Computed values

Calculations on Cs3AlO3 in P21/c with GGA-PBEsol yield a volume of 23.1 A^3/atom. With SevenNet-l3i5+D3(BJ) (machine-learned potential), we obtain for Sc3InN4 in P21/m a volume of 11.6 A^3/atom. Calculations on IrCu in R-3m (initial structure: CuPt type) with PET-OMat-S (machine-learned potential) yield a volume of 13.4 A^3/atom. With GGA-PBEsol, we obtain for HgScF4 in R-3m a volume of 13.9 A^3/atom. Calculations on MoReS2Se2 in Pm (biaxial ε∥ = -1.2%, (001) plane) with PBE+D3(BJ) yield a volume of 18.2 A^3/atom. With PBE+D3(BJ), we obtain for tin nitride (Sn3N4) in I-43d a volume of 14.7 A^3/atom. With PBE+D3, we obtain for CdZn3S2Te2 in Cmm2 (+1% biaxial strain in the (010) plane) a volume of 26.1 A^3/atom. With MACE-MPA-0 (machine-learned potential), we obtain for α-Ti3Au in Pm-3m a volume of 16.8 A^3/atom. Measurements on it find a volume of 17.83 Å³/atom (diffraction). Calculations on Tl4AsF in R-3m (uniaxial strain ε = +2% along [11-20]) with GGA-PBEsol yield a volume of 25.5 A^3/atom. Calculations on Sn2SSe in R-3m with GGA-PBEsol yield a volume of 25.0 A^3/atom. With PET-MAD-S 1.6 (machine-learned potential), we obtain for CSi7 in R3 (-0.8% biaxial strain in the (0001) plane) a volume of 15.7 A^3/atom. With MACE-MPA-0 (machine-learned potential), we obtain for scandium aluminate (ScAlO3) in R3c (at p = 6 GPa) a volume of 9.7 A^3/atom. Measurements on ScAlO3 (Pnma) at ambient pressure find a volume of 9.30 Å³/atom (293 K, diffraction). With GGA-PBEsol, we obtain for MnP-type rhodium germanide a volume of 14.8 A^3/atom. Measurements on it find a volume of 15.01 Å³/atom (diffraction). With BLYP, we obtain for TlAlPAs in Pmm2 a volume of 27.7 A^3/atom. With GGA-PBE, we obtain for beta-cristobalite silica in I-42d (biaxial ε∥ = -0.5%, (001) plane) a volume of 15.5 A^3/atom. In experiments on unstrained SiO2 (P3221), the volume is 12.58 Å³/atom (298 K, diffraction). With r²SCAN, we obtain for YScAlInN4 in Cm a volume of 12.1 A^3/atom. With GGA-PBEsol, we obtain for vanadium aluminum carbide MAX phase (biaxial ε∥ = -2%, (0001) plane) a volume of 11.4 A^3/atom. Calculations on GaN in Fmm2 (at 1.5 GPa) with optB88-vdW yield a volume of 13.5 A^3/atom. In experiments on GaN (P63mc) at ambient pressure, the volume is 11.52 Å³/atom (diffraction). Calculations on Ge2As2Te5 in P-3m1 (biaxial ε∥ = -1%, (0001) plane) with rev-vdW-DF2 yield a volume of 27.4 A^3/atom. Calculations on MgZnSi2N4 in Pc with GGA-PBEsol yield a volume of 10.4 A^3/atom. Calculations on ZrTiSe4 in P-4m2 with SevenNet-l3i5 (machine-learned potential) yield a volume of 23.3 A^3/atom. In experiments on ZrTiSe4 (P2/m), the volume is 23.13 Å³/atom (diffraction). With GGA-PBE, we obtain for Ga2Al2GeO8 in C2/m (-1.2% uniaxial strain along [001]) a volume of 10.9 A^3/atom. Calculations on Co2PtNiSi4 in Pm (+1% biaxial strain in the (010) plane) with PET-OMat-S (machine-learned potential) yield a volume of 12.8 A^3/atom. Calculations on Hf2TiC2O in I4/mmm with SevenNet-0 (machine-learned potential) yield a volume of 11.6 A^3/atom.